DFT results

PBEsol+DMFT at 600 K, paramagnetic run on Sr3NiH2O3 [P4/mmm, tetragonal], double counting: following, kelvin: 600 finished: DMFT gap in the paramagnetic phase = 0.0 eV, m*/m_DFT from DMFT = 2.1, electronic specific heat coefficient γ per formula unit from dynamical mean-field theory = 6.5 mJ/(mol K²), largest long-lived local moment along one axis in paramagnetic DMFT = 0.4 μ_B, largest equal-time local moment along one axis in DMFT = 1.10 μ_B
DFT (PBE) run on TaSbO4 [C2/c, monoclinic] finished: average volume per atom = 14 Å3/atom [measured: TaSbO4 (Pnna): volume = 13.37 Å³/atom (diffraction)]
hybrid DFT (HSE06) run on Ba2MgTeO6 [Fm-3m] finished: calculated energy gap = 4.1 eV
DD-r2SCANH with spin-orbit coupling run on Pb3Zn3(TeO6)(PO4)2 [P321, trigonal] finished: excess of the smallest direct bandgap over the fundamental bandgap at the DD-r2SCANH level = 0.26 eV
DFT (PBEsol) run on L12 YPt3 [Pm-3m, cubic], compare: elements finished: V0 (PBEsol) = 16.76 Å3/atom, E_f (PBEsol) = -0.991 eV/atom [measured: volume = 16.93 Å³/atom (diffraction), formation enthalpy = -348 kJ/mol (give or take 0.021, by direct synthesis calorimetry)]
DFT (r2SCAN) run on SrPdPb [P-62m, hexagonal] finished: bulk modulus K = 57 GPa
DFT (PBE) run on CaCu3Pt4O12 [Im-3, cubic] finished: E_form = -0.7 eV/atom
DFT (PBE) run on Hf2(CN2)N2 [P-3m1, trigonal] finished: average volume per atom = 13 Å3/atom